DFT results

Ta2MnFe in P4/mmm, no. 123 / MACE-MPA-0 (machine-learned potential) / volume: 14.3 Å³/atom
Ga8Te3Se5 in Cm, no. 8 / r2SCAN+D3(BJ) / volume: 26.7 Å³/atom
SrCaIn2Al2Te5Se3 in P1, no. 1 / r²SCAN / volume: 32.5 Å³/atom
Ca2HfO4 in Pbam, no. 55 / PBEsol / volume: 12.9 Å³/atom
Hf6In2N in Fm-3m / PET-OMat-S (machine-learned potential) / volume: 19.7 Å³/atom
CoGa2Al6 in Immm, no. 71 / MACE-MPA-0 (machine-learned potential) / volume: 17.1 Å³/atom
Hf5S7Se3 in Cm, no. 8 / rVV10 / volume: 23.7 Å³/atom
ZnGaSnSb3 in Imm2, no. 44 / SevenNet-0 (machine-learned potential) / volume: 32.0 Å³/atom
Ge5Sn2C in Cmm2, no. 35 / r²SCAN / volume: 22.4 Å³/atom
AuPb3 in I-42m, no. 121 / PET-OMAD-S (machine-learned potential) / volume: 26.5 Å³/atom [experiment: volume 26.27 Å³/atom (diffraction)]
Mn4CuAl5 in P4/mmm, no. 123 / r²SCAN / volume: 13.3 Å³/atom
Fe2Pt2Pd5 in C2/m, no. 12 / MACE-MPA-0 (machine-learned potential) / volume: 14.9 Å³/atom
Ba3AlO in Pm-3m, no. 221 / r2SCAN+rVV10 / volume: 32.2 Å³/atom
AgCuAlInTe4 in I-4, no. 82 / r²SCAN / volume: 30.4 Å³/atom
Rh2Pd in P-3m1, no. 164 / r²SCAN / volume: 14.1 Å³/atom
Ca2SiO4 in C2/c, no. 15 / MACE-MPA-0 (machine-learned potential) / volume: 14.1 Å³/atom [experiment: Ca2SiO4 (P21/c): volume 12.36 Å³/atom (diffraction)]
LuSc3CS3 in Amm2, no. 38 / r²SCAN / volume: 17.1 Å³/atom
Zn3Se2Te in I-4m2, no. 119 / Stillinger-Weber (force field) / volume: 24.7 Å³/atom
Cs3RbTl2Cl10 in Pmm2 / PET-MAD-S 1.6 (machine-learned potential) / volume: 35.9 Å³/atom
CoPtGe4 in R-3m, no. 166 / r2SCAN+rVV10 / volume: 16.2 Å³/atom
Be3ZnTe2S2 in Cmm2, no. 35 / HSE06 / volume: 19.5 Å³/atom
BaCaTe4 in P4/nbm, no. 125 / r2SCAN+D3(BJ)-ATM / volume: 34.7 Å³/atom
MgY4Zn2Al in R-3m / PBEsol / volume: 23.2 Å³/atom
RbScF2Cl2 in P4/mmm, no. 123 / SCAN+rVV10 / volume: 22.8 Å³/atom